Crystal	Space group	System	measured	Functional	Remark	Result
intermetallic Y<sub>2</sub>IrCu<sub>3</sub>	R-3m	-	-	DFT (LDA)	-	computed bandgap 0.0 eV
V2MoO6	P-31m	-	-	MS-PBEl	-	net magnetization 0.4 Bohr magnetons per atom
Y<sub>3</sub>Cu<sub>3</sub>SeS<sub>5</sub>	P31m	-	-	r2SCAN+D3(BJ)	doubtful: it includes the strain energy of another functional's geometry	heat of formation -1.6 eV per atom
YGa3	Pm-3m	-1% biaxial strain in the (001) plane	-	DFT (LDA)	-	V/N 18 A^3/atom
TiSHCl	R3m	+1.6% biaxial strain in the (0001) plane, other dimensions held	-	B1WC	-	computed minimum direct band gap 2.323 eV
chalcopyrite AgAlSe2	I-42d	-	volume 23.83 Å³/atom (diffraction)	DFT (LDA)	-	V/N 23 A^3/atom
fluorite-type PtAl2	Fm-3m	+2% uniaxial strain along [111]	unstrained PtAl2 (Fm-3m): volume 17.20 Å³/atom (diffraction)	EAM (force field)	-	V/N 17 A^3/atom
RbPbI3	R-3c	-	-	r2SCAN-L	doubtful: it includes the strain energy of another functional's geometry	heat of formation -1.2 eV per atom
YInCu2Te4	P2/m	-	-	MACE-MPA-0+D3(BJ) (machine-learned potential)	-	V/N 27 A^3/atom
intermetallic Fe<sub>2</sub>NiPd	P4/mmm	-	-	EAM (force field)	-	incompressibility 147 GPa
SrPbZn2Cl8	I-4, tetragonal	in the unit cell of SrCaZn2Cl8	-	DFT-HSE06	-	E<sub>onset</sub> (α = 10 μm⁻¹) 5.675 eV; reflectance at 589 nm 9.869 %; optical constant n at 589 nm 1.916; extinction coefficient at 589 nm 0.000; optical constant n at 193 nm 2.387; extinction coefficient at 193 nm 0.999
bismuth aluminum bromide BiAlBr<sub>6</sub>	R-3	-	-	SevenNet-0 (machine-learned potential)	-	incompressibility 16 GPa
intermetallic CaMg<sub>5</sub>Ga<sub>2</sub>	Immm	-	-	PET-OMAD-S (machine-learned potential)	-	frequency of the lowest Γ-point optical mode (negative values denote imaginary frequencies) 104.6 cm^-1
LuGaB<sub>2</sub>O<sub>6</sub>	R-3	-	-	rSCAN	-	electron effective mass m* 0.58 m_0
InGa<sub>4</sub>P<sub>4</sub>Sb	Imm2	+1% biaxial strain in the (001) plane	-	DFT-HSE06	-	E<sub>strained</sub> − E<sub>unstrained</sub> 1.638 meV per atom; average in-plane stress (tensile positive) 1.158 GPa
BaAlAsPO<sub>8</sub>	P3m1	+3.6% shear strain between [1-100] and [0001]	-	PET-OMAD-S (machine-learned potential)	-	E<sub>strained</sub> − E<sub>unstrained</sub> 1.467 meV per atom; σ<sub>shear</sub> 0.903 GPa
Pb<sub>3</sub>Hg<sub>3</sub>S<sub>2</sub>Se<sub>4</sub>	P-3m1	-	-	DFT-HSE06	-	V/N 25 A^3/atom
barium strontium silver oxide BaSr<sub>2</sub>Ag<sub>3</sub>O<sub>6</sub>	C2/m	-	-	DFT-r2SCAN	-	DOS within ~0.4 eV of E<sub>F</sub> 0.153 states/eV per atom
intermetallic FeCo<sub>3</sub>Pd	P2<sub>1</sub>/m	-	-	DFT-PBEsol	-	computed bandgap 0.0 eV
intermetallic CoAg<sub>2</sub>CuSn<sub>2</sub>	Immm	-	-	DFT-r2SCAN	not the ground state	DOS within ~0.2 eV of E<sub>F</sub> 0.516 states/eV per atom; spin polarization ratio near the Fermi energy -34.86 %; maximum atom-resolved spin moment 1.391 μB
Zr2Nb2Cr6CoNi	P2/m	-	-	DFT-r2SCAN	-	V/N 14 A^3/atom
iron cobalt boride FeCo<sub>2</sub>B<sub>4</sub>	Immm	-	-	DFT-r2SCAN	-	polycrystalline longitudinal elastic wave velocity v<sub>l</sub> 8.433 km/s; isotropic aggregate V<sub>S</sub> 4.743 km/s; Debye temperature Θ<sub>D</sub> from the average sound velocity 799.4 K
Sr4Zr3HfO12	P4/mmm	at 2 GPa	-	DFT-r2SCAN	-	V/N 14 A^3/atom
intermetallic BaMg<sub>2</sub>LaNi	P4/mmm	-	-	SevenNet-l3i5 (machine-learned potential)	without LO-TO splitting	highest-frequency Γ mode without LO–TO splitting 190 cm^-1
In<sub>2</sub>Ga<sub>2</sub>BAs<sub>5</sub>	Imm2	Imm2 order with 60% unlike pairs	-	DFT-PBEsol	doubtful: it relaxed to a cell whose proportions differ from the given one's by over 8%	V/N 23 A^3/atom
titanium iron nitride Ti<sub>7</sub>FeN<sub>2</sub>	Fm-3m	-	-	DFT-r2SCAN	not the ground state	DOS within ~0.2 eV of E<sub>F</sub> 0.740 states/eV per atom; spin polarization ratio near the Fermi energy 15.50 %; polycrystalline shear modulus in the Voigt-Reuss-Hill approximation 100.2 GPa; Young's modulus (Voigt–Reuss–Hill average) 251.1 GPa; elastic stiffness coefficient c<sub>11</sub> 295.9 GPa; elastic stiffness coefficient c<sub>12</sub> 106.7 GPa
intermetallic FeCo<sub>5</sub>Al<sub>4</sub>	P4/mmm	at 5 GPa	-	MN15-L	-	DOS within ~0.2 eV of E<sub>F</sub> 0.295 states/eV per atom; spin polarization ratio near the Fermi energy 8.55 %; maximum atom-resolved spin moment 3.066 μB
cobalt boride CoB	P6<sub>3</sub>/mmc	-	CoB (Pnma): volume 7.86 Å³/atom (diffraction)	DFT (LDA)	-	V/N 8 A^3/atom
Ga6PAs5	R3	-	-	WC	doubtful: it includes the strain energy of another functional's geometry	heat of formation -0.3 eV per atom
rutile VO<sub>2</sub>	-	+3.6% shear strain between [110] and [001]	-	SevenNet-0 (machine-learned potential)	-	E<sub>strained</sub> − E<sub>unstrained</sub> 1.718 meV per atom; σ<sub>shear</sub> 0.697 GPa
InBi	C2/m	-	-	DFT-PBEsol	-	computed bandgap 0.0 eV
lutetium zinc germanide Lu<sub>2</sub>ZnGe<sub>2</sub>	Immm	-	-	WC	-	DOS within ~0.2 eV of E<sub>F</sub> 0.660 states/eV per atom